Calculated properties

Ge3N4 (P31c), Al on Ge's site by r2SCAN, against HSE06's band edges -> defect acceptor level above the valence band edge 0.92 eV, ionization energy of the deepest defect level, measured from the nearer band edge 0.92 eV, defect-related photoluminescence (PL) peak energy 2.20 eV, classical carrier capture barrier ΔEb 1.80 eV
C6O3N6 (P6_3/m) by r2SCAN+rVV10 -> volume 13 Å³ per atom
HfP (Fm-3m) by a learned potential, on a structure that the potential relaxed and DFT didn't -> mean atomic volume of the structure optimised with a machine-learned potential and not with DFT 17.69 Å³ per atom, energy of formation ΔEf from a machine-learned interatomic potential at the geometry optimized with that potential rather than DFT -1.384 eV per atom, MLIP energy above competing phases (MLIP-relaxed structure, no DFT relaxation) 59 meV/atom
Cu2MgGeTe4 (I-42m) by r2SCAN+rVV10 -> density ρ 5.44 g/cc, energy relative to the most stable decomposition products 31 meV/atom, cohesive energy of the solid 3.33 eV per atom
SnInCuS4 (Imma) by r2SCAN+rVV10 -> density ρ 4.92 g/cc, energy relative to the most stable decomposition products -27 meV/atom, cohesive energy of the solid 3.81 eV per atom; vs observed: SnInCuS4 (cubic, Fd-3m): density = 4.86 g/cm³ (direct density measurement)
Cu5Pt5Sr2 (Pmmm) by DFT-r2SCAN -> shear modulus 63 GPa, modulus of elasticity in tension 164 GPa
Cd3Mg8CaS12 (P1) by r2SCANh -> net spin moment 0.0 Bohr magnetons per atom
Zn2OS (I-42d) by DFT-HSE06 -> computed Eg 2.6 eV; vs observed: ZnO0.5S0.5 (alloy): band gap = 2.6 eV (films by pulsed laser deposition and ALD)
MgCd2Te3 (Cc) by DFT-HSE06 -> computed minimum direct energy gap 2.15 eV, computed fundamental gap including spin–orbit effects 1.86 eV
Sc2Ge2O7 (Fd-3m) by HSE06 with spin-orbit coupling where it matters, at 300 K -> conduction-band DOS effective mass from HSE06 5.91 m₀
Ti3CuO (Cmcm) by r2SCAN+rVV10 -> net spin moment 0.0 Bohr magnetons per atom
RuMoV2 (Fm-3m), (110)-oriented surface by RPBE -> H adsorption energy (RPBE) -0.702 eV, *CO adsorption energy ΔE from RPBE -1.78 eV, H adsorption energy minus CO adsorption energy (RPBE) 1.08 eV
U2LuO2Se3 (I4/mmm) by DFT-r2SCAN (remark: the magnetic order is undecided) -> maximum local magnetic moment 2.09 μ_B, net magnetization 0.34 T, magnitude of the spin polarisation of the Fermi-level density of states 94 %
C6Te2F12 (P2_1/c) by DFT-r2SCAN -> bulk modulus K 6 GPa
Ir8Ni7YLa16O48 (P-1) by r2SCAN+U -> bulk modulus K 171 GPa
titanium dioxide (TiO2) (P-3m1) by DFT-HSE06 -> net spin moment 0.0 Bohr magnetons per atom
In2CaF8 (C2/m) by r2SCAN+rVV10 -> volume 14 Å³ per atom
manganese gallium selenide (MnGa2Se4) (I-4), (100)-oriented surface by DFT-r2SCAN -> E_vac − E_VBM 5.9 eV
Sr2Pt3O8 (C2/m) by DFT-r2SCAN -> volume 14 Å³ per atom
half-Heusler BiNiMg by DFT-r2SCAN (remark: another defect is cheaper) -> lowest E_f (antisite pair) 1.85 eV
Hf2PbO5 (Cmmm), (110)-oriented surface by DFT-r2SCAN -> E_vac − E_VBM 5.8 eV
orthorhombic silver indium sulfide, lithium interstitial defect (Li_i) by a hydrogen-like model (on r2SCAN's band mass) (remark: a hydrogen-like estimate) -> donor level below the CBM (DD-RSH-CAM) 0.02 eV, DD-RSH-CAM depth of the defect's deepest level from the nearer band edge 0.02 eV
La3Si6N11 (P4bm) by r2SCAN+rVV10 -> volume 13 Å³ per atom; vs observed: volume = 12.59 Å³/atom (293 K, diffraction)
BiGa2Sb (I-42d) by DFT-PBEsol -> net spin moment 0.0 Bohr magnetons per atom